Simulation summary

compound & space group & case & method & formation energy [eV per atom] & expt. \\
\hline
KAcRh$_{4}$As$_{4}$ & #123 & - & r2SCAN+rVV10 & -0.81 & - \\
K$_{3}$VO$_{4}$ & #62 & treated as non-magnetic & DFT (r2SCAN) & -2.38 & - \\
BaRh$_{2}$ & #212 & - & DFT (PBEsol) & -0.06 & - \\
TaAs & I41md & - & r2SCAN+rVV10 & -0.66 & - \\
LaPoF & #194 & - & r2SCAN+rVV10 & -2.89 & - \\
LaPtGe & #109 & - & DFT (r2SCAN) & -1.21 & - \\
Sr$_{2}$RhTaO$_{6}$ & #14 & - & r2SCAN+rVV10 & -2.81 & - \\
kyanite-type Al$_{2}$GeO$_{5}$ & - & - & DFT (r2SCAN) & -2.76 & - \\
YRu2P2 & I4/mmm & - & DFT (r2SCAN) & -1.13 & - \\
AlOCl & #59 & - & DFT (r2SCAN) & -2.63 & formation enthalpy -794.8 kJ/mol, or -2.746 eV/atom (powder, 298 K, solution calorimetry) \\
AlGeSe & #166 & - & r2SCAN+D4 & -0.58 & - \\
CsSiN$_{2}$H & #8 & - & r2SCAN+rVV10 & -0.82 & - \\
KZnSb & #194 & - & DFT (PBE) & -0.41 & - \\
Ca$_{2}$GaTaO$_{6}$ & #14 & - & DFT (r2SCAN) & -3.05 & - \\
Tl$_{2}$AlTeI$_{3}$ & #4 & - & DFT (r2SCAN) & -0.69 & - \\
KNaMoO$_{4}$ & #63 & - & DFT (LDA) & -2.27 & - \\
ThP & Fm-3m & - & DFT (PBE) & -1.58 & formation enthalpy -83.2 kcal/mol (single crystal, 298 K) \\
YCr4Al8 & I4/mmm & - & DFT (r2SCAN) & -0.31 & - \\
LaPtGe$_{2}$ & #71 & - & DFT (r2SCAN) & -0.99 & - \\
Ca$_{2}$CuNiN$_{2}$ & #47 & - & DFT (r2SCAN) & -0.71 & - \\
LaGeCl & #166 & - & r2SCAN+rVV10 & -1.69 & - \\
ThAuAs & #129 & - & r2SCAN+rVV10 & -1.03 & - \\
BaPbTi$_{2}$O$_{6}$ & #38 & - & r2SCAN+rVV10 & -3.04 & - \\
CuBe2O2F & P63/mmc & - & DFT (r2SCAN) & -2.47 & - \\
CoAl$_{3}$O$_{6}$ & #148 & - & DFT (r2SCAN) & -2.79 & - \\
RbBaBiF$_{6}$ & #44 & - & DFT (r2SCAN) & -3.22 & - \\
KInO$_{2}$ & #166 & - & optB86b-vdW & -1.76 & - \\
ErFe2B2 & I4/mmm & - & DFT (PBEsol) & -0.51 & - \\
PdInCl$_{7}$ & #2 & treated as non-magnetic & r2SCAN+rVV10 & -0.95 & - \\
NiRh$_{2}$Sb$_{3}$Te$_{3}$ & #14 & - & DFT (r2SCAN) & -0.42 & - \\
WPt & #51 & - & DFT (PBE) & -0.24 & - \\
SrLa$_{3}$Ga$_{5}$Si & #38 & - & DFT (r2SCAN) & -0.74 & - \\